formula; symmetry; system; experiment; functional; remark; result
PtCu₃; No. 139; (100) slab, 3.7 Å thick layer; -; GAM; doubtful: it includes the strain energy of another functional's geometry; specific surface energy 1.54 J/m2
Ba2VN3; Cmcm; neutral Ba vacancy, 36-atom cell; -; DFT (PBEsol); -; "total spin moment per cell 2 μB; largest local spin magnetic moment μ_spin 0.249 μB"
RhTeBr; No. 11; nanosheet, 4L; -; r²SCAN+rVV10; -; E_vac − E_CBM 5.48 eV
Rh₅CuAl₆; No. 71; (001) slab, 6.4 Å thick layer; -; DFT (PBEsol); doubtful; N(E) within ~0.2 eV of E_F 0.331 states/eV per atom
Ti₃GaO; No. 63; (110) slab, 11.8 Å thick layer; -; DFT (r2SCAN); -; N(E) within ~0.2 eV of E_F 0.800 states/eV per atom
Mn2CoPtNi8; P2/m; Al substituting for Ni (site 2 of 5), 12.5% Al; -; DFT (PBEsol); -; "N(E) within ~0.4 eV of E_F 1.208 states/eV per atom; near-E_F spin polarization -2.49 %; total spin moment per cell 9.916 μB; largest local spin magnetic moment μ_spin 2.973 μB"
ordered Cd₀.₂₅Zn₀.₇₅O; No. 31; Ag_Cd center, site fraction 1/4; -; DFT (r2SCAN); -; substitution energy 3.07 eV
Sb2AsS2; C2/m; Zn substituting for S (3-fold site), 25% Zn; -; HSE06+D3; -; "mean dopant-site bond length (CN = 3) 2.595 angstrom; relative change in volume per atom 4.124 %"
Nb₂C (niobium hemicarbide); No. 164; Mg_Nb center, site fraction 1/18; -; hybrid DFT (HSE06); -; substitution energy 2.19 eV
UCr₆P₄; No. 187; Cr_P (q = 0) center (9-fold site), 33-atom supercell; -; rVV10; -; N(E) within ~0.4 eV of E_F 1.158 states/eV per atom
ZrNi₄In; No. 216; Cd_In center, site fraction 1/4; -; DFT (r2SCAN); -; N(E) within ~0.4 eV of E_F 0.780 states/eV per atom
SiO₂ (silicon(IV) oxide); No. 12; As_O center (site 8 of 8), site fraction 1/24; -; MACE-MPA-0 (machine-learned potential); -; substitution energy 6.04 eV
monoclinic Ga2S3; Cc; I substituting for S (site 2 of 3), 1 in 18; -; DFT (r2SCAN); -; "a 11.39 angstrom; lattice parameter b 6.526 angstrom; c-axis lattice parameter 7.132 angstrom; mean dopant-site bond length (CN = 2) 2.687 angstrom; relative change in volume per atom 4.245 %"
Zr₂FeIn; -; (110)-oriented film, slab thickness of about 9 Å, surface indexed in the ordered cell; -; BEEF-vdW; -; "N(E) within ~0.2 eV of E_F 0.798 states/eV per atom; near-E_F spin polarization 4.93 %; largest local spin magnetic moment μ_spin 0.747 μB"
CoTeBr; Cm; neutral Te vacancy, 36-atom cell; -; rVV10; doubtful: it relaxed to a cell whose proportions differ from the given one's by over 8%; "total spin moment per cell 4 μB; largest local spin magnetic moment μ_spin 1.347 μB"
Sc2SeSTe; Cm; -; -; rVV10; -; mixing enthalpy with respect to R3m Sc₂Se₂Te and R3m Sc₂S₂Te 7.489 meV per atom
La₂Y₂Sn₂O; No. 139; Sn_Y (q = 0) center, 35-atom supercell; -; DFT (r2SCAN); -; "average displacement of first-nearest-neighbor atoms away from the defect site 0.194 angstrom; greatest distance moved by any host atom 0.194 angstrom"
CsVSSe2; P-1; (010) surface, 19.7 Å film; -; r²SCAN+rVV10; -; largest local spin magnetic moment μ_spin 1.445 μB
BaInAs; Pnma; -; -; HISS; -; N(E) within ~0.4 eV of E_F 0.136 states/eV per atom
AlAsO4; P21; -; -; optPBE-vdW; -; effective mass of electrons 0.55 m0
CePd₂In₈; No. 12; -; -; DFT (PBEsol); -; volume per atom 22.6 A^3/atom
NbSn₂S₄Se₂; No. 12; -; -; DFT (r2SCAN); -; N(E) within ~0.4 eV of E_F 0.288 states/eV per atom
Ba₂Ga₃Si; No. 69; Ga_Si (q = 0) center, 24-atom supercell; -; r²SCAN+D4+SOC; -; N(E) within ~0.4 eV of E_F 0.465 states/eV per atom
LaGe; Cmcm; (100) surface, 6.8 Å film; bulk LaGe (Pnma): band gap 0 eV (a metal, no gap); HISS; -; calculated energy band gap 0.00 eV